Calculated properties

Within DFT-PBEsol, Ge2Sb2S2Te3 (Cm) is found to have a crystallographic density Dx of 5.595 g/cm^3, an average nearest-neighbor distance ⟨dNN⟩ of 2.642 Å, a lattice parameter a of 13.01 Å, a b-axis lattice constant of 5.752 Å, a unit-cell parameter c of 9.276 Å and a lattice parameter β (conventional cell) of 134.4 degrees.
Within DFT-PBEsol, AlBPN (I212121) is found to have a crystallographic density Dx of 3.078 g/cm^3, an average nearest-neighbor distance ⟨dNN⟩ of 1.802 Å, a lattice parameter a of 4.057 Å, a b-axis lattice constant of 4.714 Å, a unit-cell parameter c of 9.340 Å and an average distance between N and its 4 nearest neighbours of 1.762 Å.
SnHf2SiO8 (P2) was studied in DFT-PBE, where its crystallographic density Dx equals 7.850 g/cm^3, its average nearest-neighbor distance ⟨dNN⟩ equals 1.917 Å, its lattice parameter a equals 4.714 Å, its b-axis lattice constant equals 5.577 Å, its unit-cell parameter c equals 5.090 Å and its lattice parameter β (conventional cell) equals 92.82 degrees.
In experiments on AuBr (I41/amd), a = 6.94, c = 9.252 Å (diffraction). In experiments on AuBr (phase not stated), the density is 7.9 g/cm³. I-AuBr was studied in PBE+D3(BJ), where its crystallographic density Dx equals 8.214 g/cm^3, its average nearest-neighbor distance ⟨dNN⟩ equals 2.433 Å, its lattice parameter a equals 7.025 Å, its unit-cell parameter c equals 9.072 Å and its average distance between Br and its 2 nearest neighbours equals 2.433 Å.
Within DFT-PBEsol, AlInGa2P3As (Pm) is found to have a crystallographic density Dx of 4.223 g/cm^3, an average nearest-neighbor distance ⟨dNN⟩ of 2.391 Å, a lattice parameter a of 6.873 Å, a b-axis lattice constant of 3.965 Å, a unit-cell parameter c of 6.884 Å and a lattice parameter β (conventional cell) of 109.7 degrees.
Zn4Te2SSe (Amm2) was studied in DFT-PBEsol, where its crystallographic density Dx equals 5.377 g/cm^3, its average nearest-neighbor distance ⟨dNN⟩ equals 2.446 Å, its lattice parameter a equals 4.099 Å, its b-axis lattice constant equals 8.202 Å, its unit-cell parameter c equals 11.53 Å and its average distance between S and its 4 nearest neighbours equals 2.387 Å.
Within DFT-PBEsol, In2Al5AsP6 (Cm) is found to have a crystallographic density Dx of 3.362 g/cm^3, an average nearest-neighbor distance ⟨dNN⟩ of 2.393 Å, a lattice parameter a of 17.27 Å, a b-axis lattice constant of 3.969 Å, a unit-cell parameter c of 9.715 Å and a lattice parameter β (conventional cell) of 112.0 degrees.
Al4As3P (P63mc) was studied in DFT-PBEsol, where its crystallographic density Dx equals 3.390 g/cm^3, its average nearest-neighbor distance ⟨dNN⟩ equals 2.405 Å, its lattice parameter a equals 7.942 Å, its unit-cell parameter c equals 6.523 Å, its average distance between As and its 4 nearest neighbours equals 2.455 Å and its average distance between P and its 4 nearest neighbours equals 2.381 Å.
ordered Ta0.25Nb0.75 (Fm-3m) was studied in DFT-PBE, where its crystallographic density Dx equals 10.48 g/cm^3, its average nearest-neighbor distance ⟨dNN⟩ equals 2.870 Å, its lattice parameter a equals 6.629 Å, its average distance between Ta and its 8 nearest neighbours equals 2.870 Å and its average distance between Nb and its 8 nearest neighbours equals 2.870 Å.
Within DFT-PBE, Nb3W (Fm-3m) is found to have a crystallographic density Dx of 11.00 g/cm^3, an average nearest-neighbor distance ⟨dNN⟩ of 2.831 Å, a lattice parameter a of 6.537 Å, an average distance between Nb and its 8 nearest neighbours of 2.831 Å and an average distance between W and its 8 nearest neighbours of 2.831 Å.
ordered Mg0.5Zn0.5O (P4/mmm) was studied in DFT-PBE, where its crystallographic density Dx equals 5.101 g/cm^3, its average nearest-neighbor distance ⟨dNN⟩ equals 2.144 Å, its average distance between Mg and its 6 nearest neighbours equals 2.148 Å and its average distance between Zn and its 6 nearest neighbours equals 2.148 Å.
Within DFT-r2SCAN, In4Al2B2Sb7As (Amm2) is found to have a crystallographic density Dx of 5.385 g/cm^3, an average nearest-neighbor distance ⟨dNN⟩ of 2.484 Å, a lattice parameter a of 8.563 Å, a b-axis lattice constant of 8.498 Å, a unit-cell parameter c of 12.39 Å and an average Sb nearest-neighbor distance of 2.408 Å.
ZnCdRh4O8 (F-43m) was studied in DFT-PBEsol, where its crystallographic density Dx equals 7.385 g/cm^3, its average nearest-neighbor distance ⟨dNN⟩ equals 2.037 Å, its lattice parameter a equals 8.641 Å, its average distance between Zn and its 4 nearest neighbours equals 2.049 Å and its average distance between Cd and its 4 nearest neighbours equals 2.141 Å.
Bi4Sn3GeO14 (R-3m) was studied in DFT-PBE, where its crystallographic density Dx equals 8.219 g/cm^3, its average nearest-neighbor distance ⟨dNN⟩ equals 2.106 Å, its lattice parameter a equals 7.521 Å, its unit-cell parameter c equals 18.42 Å, its average distance between Sn and its 6 nearest neighbours equals 2.095 Å and its average distance between Ge and its 6 nearest neighbours equals 1.960 Å.
TiSiN2O (Cm) was studied in DFT-PBE, where its crystallographic density Dx equals 2.990 g/cm^3, its average nearest-neighbor distance ⟨dNN⟩ equals 1.731 Å, its lattice parameter a equals 5.364 Å, its b-axis lattice constant equals 9.617 Å, its unit-cell parameter c equals 5.238 Å and its lattice parameter β (conventional cell) equals 99.60 degrees.
As measured, Na2PdF4 (P21/c) has a = 3.409, b = 5.611, c = 9.992 Å (single crystal, single-crystal structure determination, on the paper's own axes). Na2PdF4 (P21/c) was studied in DFT-r2SCAN, where its crystallographic density Dx equals 3.974 g/cm^3, its average nearest-neighbor distance ⟨dNN⟩ equals 2.059 Å, its lattice parameter a equals 3.358 Å, its b-axis lattice constant equals 9.152 Å, its unit-cell parameter c equals 6.736 Å and its lattice parameter β (conventional cell) equals 112.8 degrees.
When GeO2 (phase not stated) is measured, the density is 4.228 g/cm³ (298 K). beta-quartz GeO2 was studied in DFT-PBEsol, where its crystallographic density Dx equals 3.463 g/cm^3, its average nearest-neighbor distance ⟨dNN⟩ equals 1.754 Å, its lattice parameter a equals 5.408 Å, its unit-cell parameter c equals 5.941 Å and its average distance between Ge and its 4 nearest neighbours equals 1.754 Å.
Within DFT-PBEsol, In2ScGa3N6 (Cm) is found to have a crystallographic density Dx of 5.990 g/cm^3, an average nearest-neighbor distance ⟨dNN⟩ of 1.989 Å, a lattice parameter a of 17.56 Å, a b-axis lattice constant of 3.337 Å, a unit-cell parameter c of 5.372 Å and a lattice parameter β (conventional cell) of 90.04 degrees.
When Ge (Ia-3) is measured, the density is 5846 kg/m³, or 5.846 g/cm³ (δ, cubic, metastable, decompressed from high pressure) and a = 6.932 Å. Ge (Ia-3) was studied in DFT-r2SCAN, where its crystallographic density Dx equals 5.711 g/cm^3, its average nearest-neighbor distance ⟨dNN⟩ equals 2.429 Å, its lattice parameter a equals 6.965 Å and its average distance between Ge and its 4 nearest neighbours equals 2.489 Å.
Cu3TaSe2S2 (Cmm2) was studied in DFT-PBEsol, where its crystallographic density Dx equals 5.870 g/cm^3, its average nearest-neighbor distance ⟨dNN⟩ equals 2.343 Å, its lattice parameter a equals 7.675 Å, its b-axis lattice constant equals 7.937 Å, its unit-cell parameter c equals 5.514 Å and its average distance between S and its 4 nearest neighbours equals 2.313 Å.
Cd2Zn4S3Se3 (Cm) was studied in DFT-r2SCAN, where its crystallographic density Dx equals 4.936 g/cm^3, its average nearest-neighbor distance ⟨dNN⟩ equals 2.406 Å, its lattice parameter a equals 13.35 Å, its b-axis lattice constant equals 4.007 Å, its unit-cell parameter c equals 11.42 Å and its lattice parameter β (conventional cell) equals 115.5 degrees.
Within DFT-PBEsol, Pb3ZrHf2O9 (Amm2) is found to have a crystallographic density Dx of 9.418 g/cm^3, an average nearest-neighbor distance ⟨dNN⟩ of 2.097 Å, a lattice parameter a of 4.109 Å, a b-axis lattice constant of 17.50 Å, a unit-cell parameter c of 5.952 Å and an average distance between Hf and its 5 nearest neighbours of 2.064 Å.
Experimentally, MoO3 (orthorhombic, Pnma) has a density of 4.692 g/cm³. Within DFT-PBE, MoO3 (P4/nmm) is found to have a crystallographic density Dx of 4.053 g/cm^3, an average nearest-neighbor distance ⟨dNN⟩ of 1.806 Å, a lattice parameter a of 5.286 Å and an average distance between Mo and its 5 nearest neighbours of 1.865 Å.
Experiment gives RbHInBP2O9 (P-1) a = 5.316, b = 8.321, c = 8.484 Å (295 K, X-ray diffraction, on the paper's own axes). Within DFT-PBE, RbHInBP2O9 (P-1) is found to have a crystallographic density Dx of 3.564 g/cm^3, an average nearest-neighbor distance ⟨dNN⟩ of 1.579 Å, a lattice parameter a of 5.413 Å, a b-axis lattice constant of 8.521 Å, a unit-cell parameter c of 8.588 Å and an average distance between Rb and its 10 nearest neighbours of 3.087 Å.
Within DFT-PBEsol, MgZn5S6 (P31m) is found to have a crystallographic density Dx of 3.803 g/cm^3, an average nearest-neighbor distance ⟨dNN⟩ of 2.329 Å, a lattice parameter a of 6.621 Å, a unit-cell parameter c of 6.253 Å, an average distance between Zn and its 4 nearest neighbours of 2.325 Å and an average distance between Mg and its 4 nearest neighbours of 2.431 Å.
HfZrTi6N8 (P2/m) was studied in DFT-r2SCAN, where its crystallographic density Dx equals 6.866 g/cm^3, its average nearest-neighbor distance ⟨dNN⟩ equals 2.147 Å, its lattice parameter a equals 5.302 Å, its b-axis lattice constant equals 3.061 Å, its unit-cell parameter c equals 10.12 Å and its lattice parameter β (conventional cell) equals 99.98 degrees.
Within DFT-PBE, Zn2CdHgSe4 (P-42m) is found to have a crystallographic density Dx of 5.891 g/cm^3, an average nearest-neighbor distance ⟨dNN⟩ of 2.549 Å, a lattice parameter a of 5.950 Å, a unit-cell parameter c of 6.047 Å, an average distance between Zn and its 4 nearest neighbours of 2.505 Å and an average distance between Hg and its 4 nearest neighbours of 2.694 Å.
Within DFT-PBE, Al2CoRu (P4/mmm) is found to have a crystallographic density Dx of 7.005 g/cm^3, an average nearest-neighbor distance ⟨dNN⟩ of 2.545 Å, an average distance between Ru and its 8 nearest neighbours of 2.545 Å and an average distance between Co and its 8 nearest neighbours of 2.545 Å.
CoIr3Si4 (Pm) was studied in DFT-PBEsol, where its crystallographic density Dx equals 11.68 g/cm^3, its average nearest-neighbor distance ⟨dNN⟩ equals 2.353 Å, its lattice parameter a equals 5.487 Å, its b-axis lattice constant equals 3.092 Å, its unit-cell parameter c equals 6.270 Å and its lattice parameter β (conventional cell) equals 90.49 degrees.
In3GaAsN3 (Pm) was studied in DFT-PBEsol, where its crystallographic density Dx equals 6.532 g/cm^3, its average nearest-neighbor distance ⟨dNN⟩ equals 2.143 Å, its lattice parameter a equals 8.612 Å, its b-axis lattice constant equals 3.533 Å, its unit-cell parameter c equals 8.914 Å and its lattice parameter β (conventional cell) equals 95.45 degrees.
Within DFT-r2SCAN, SnGe2Si5 (Amm2) is found to have a crystallographic density Dx of 3.749 g/cm^3, an average nearest-neighbor distance ⟨dNN⟩ of 2.400 Å, a lattice parameter a of 3.981 Å, a b-axis lattice constant of 7.975 Å, a unit-cell parameter c of 11.29 Å and an average distance between Ge and its 4 nearest neighbours of 2.456 Å.
ZnCd3Se2STe (Pm) was studied in DFT-r2SCAN, where its crystallographic density Dx equals 5.388 g/cm^3, its average nearest-neighbor distance ⟨dNN⟩ equals 2.532 Å, its lattice parameter a equals 6.043 Å, its b-axis lattice constant equals 4.269 Å, its unit-cell parameter c equals 8.602 Å and its lattice parameter β (conventional cell) equals 90.34 degrees.